Simulation summary

HISS gives the (110) facet of InAlBP3 (Pmn21) (10.5 Å thick layer) a VBM depth below vacuum of 5.43 eV. r2SCAN+D3(BJ) predicts that a free-standing 2D crystal of ordered Sn0.5Ge0.5Se2 (P21/m) (2 monolayers) has a VBM depth below vacuum of 6.06 eV. r²SCAN gives a neutral In vacancy in a sheet of ordered In0.25Ga0.75Se (32-site supercell) (remark: doubtful) a VBM depth below vacuum of 6.00 eV. LDA gives the (11-20) facet of HgPbO3 (R-3) (5.8 Å thick layer) a VBM depth below vacuum of 7.11 eV. GGA-PBEsol gives the (001) facet of SrGeN2 (P21/c) (10.5 Å thick layer) a VBM depth below vacuum of 3.35 eV. vdW-DF-C09 gives a neutral S vacancy (next to 1 S) in a sheet of AsS2 (30-atom cell) a VBM depth below vacuum of 5.39 eV. GGA-PBEsol gives the (100) facet of K2TiF5 (Immm) (6.0 Å thick layer) a VBM depth below vacuum of 1.64 eV. rVV10 predicts that a free-standing 2D crystal of CdClI (P21/m) (1-layer) has a VBM depth below vacuum of 6.52 eV. GGA-PBEsol gives Cl at the S position (next to 1 Re and 2 W) in a sheet of TaWReS6 (1/30 substitution) (remark: doubtful) a VBM depth below vacuum of 4.86 eV. HLE16 gives the (001) facet of barium molybdate (BaMoO4) (P21/m) (22.4 Å thick layer) a VBM depth below vacuum of 7.03 eV. HSE06 predicts that the (010) facet of Cs2NaVO4 (P21/m) (6.1 Å thick layer) has a VBM depth below vacuum of 5.52 eV. r²SCAN predicts that the (100) facet of InGa3Al2P6 (C2) (17.6 Å thick layer) has a VBM depth below vacuum of 5.66 eV. TM gives the (100) facet of K2CaSn2S4 (C2/m) (19.5 Å thick layer) a VBM depth below vacuum of 4.07 eV. MS-PBEl predicts that the (0001) facet of magnesium bismuthide (Mg3Bi2) (R-3c) (8.6 Å thick layer) has a VBM depth below vacuum of 4.25 eV. HSE06 gives the (110) facet of aluminum antimonide (AlSb) (P42/mnm) (13.3 Å thick layer) a VBM depth below vacuum of 5.34 eV. When AlSb (F-43m) is measured, the ionisation energy is 5.22 eV ((110) face). r²SCAN predicts that Pb substituting for Sc in a sheet of ScPS4 (1 in 6) has a VBM depth below vacuum of 6.59 eV.